First-principles data

formula; space group; system; measured; method; volume [A^3/atom]
PtSe (platinum selenide); R3m; +2% biaxial strain parallel to (0001); -; PET-OMAD-S (machine-learned potential); 19.2
ZnCdO₂ (zinc cadmium oxide); P4/mmm; uniaxial [001] strain of +2.4%; -; r2SCAN+D4; 11.7
SrSn₄ intermetallic; I4/mmm; -; SrSn4 (Cmcm): volume 28.32 Å³/atom (293 K, diffraction); PET-MAD-S 1.6 (machine-learned potential); 31.8
La4TeSe3At4; Cm; -; -; r2SCAN+D3(BJ); 40.1